Volume, by material and method

### β-CdTeO3 (Pnma)
| source | value | notes |
|---|---|---|
| DFT (LDA) | 14.03 Å³/atom | calculated |
| DFT (r2SCAN) | 15.12 Å³/atom | calculated |
| hybrid DFT (HSE06) | 15.35 Å³/atom | calculated |
| lab | 14.95 Å³/atom | 293 K, diffraction |

### ZrVP (Pnma)
| source | value | notes |
|---|---|---|
| DFT-PBE | 15.35 Å³/atom | calculated |
| DFT (r2SCAN) | 15.28 Å³/atom | calculated |
| DFT-PBEsol | 14.89 Å³/atom | calculated |
| lab | 15.39 Å³/atom | diffraction |

### Ag2PbP2O7 (P-1)
| source | value | notes |
|---|---|---|
| DFT-PBEsol | 13.71 Å³/atom | calculated |
| hybrid DFT (HSE06) | 14.73 Å³/atom | calculated |
| DFT (r2SCAN) | 13.93 Å³/atom | calculated |
| lab | 14.17 Å³/atom | diffraction |

### Gd3Ni2 (C2/m)
| source | value | notes |
|---|---|---|
| DFT-PBE | 23.22 Å³/atom | calculated |
| DFT (r2SCAN) | 23.05 Å³/atom | calculated |
| lab | 23.18 Å³/atom | 293 K, diffraction |

### YbCoGa5 (P4/mmm)
| source | value | notes |
|---|---|---|
| DFT (r2SCAN) | 16.54 Å³/atom | calculated |
| lab | 16.87 Å³/atom | 298 K, diffraction |

### L21 Au2TiIn
| source | value | notes |
|---|---|---|
| DFT-PBEsol | 17.65 Å³/atom | calculated |
| DFT-PBE | 18.5 Å³/atom | calculated |
| DFT (LDA) | 17.12 Å³/atom | calculated |
| lab | 17.38 Å³/atom | diffraction |

### C10H28Cl2N2O2S2 (P-1)
| source | value | notes |
|---|---|---|
| r²SCAN+rVV10 | 8.88 Å³/atom | calculated |
| lab | 9.51 Å³/atom | 296 K, diffraction |

### K2PrZr(PO4)3 (P213)
| source | value | notes |
|---|---|---|
| DFT (r2SCAN) | 15.34 Å³/atom | calculated |
| lab | 14.60 Å³/atom | diffraction |

### C8H24F6N2Tc (R-3)
| source | value | notes |
|---|---|---|
| r²SCAN+rVV10 | 8.51 Å³/atom | calculated |
| lab | 9.01 Å³/atom | 200 K, diffraction |

### C8H8Cl2N4Zn (Ccce)
| source | value | notes |
|---|---|---|
| r²SCAN+rVV10 | 11.55 Å³/atom | calculated |
| lab | 11.93 Å³/atom | 200 K, diffraction |

### Na3WN3 (Cc)
| source | value | notes |
|---|---|---|
| r²SCAN+rVV10 | 14.99 Å³/atom | calculated |
| DFT-PBE | 15.72 Å³/atom | calculated |
| hybrid DFT (HSE06) | 15.29 Å³/atom | calculated |
| lab | 15.37 Å³/atom | 293 K, diffraction |

### Sb3Br2F16 (C2/c)
| source | value | notes |
|---|---|---|
| r²SCAN+rVV10 | 15.99 Å³/atom | calculated |
| lab | 17.82 Å³/atom | diffraction |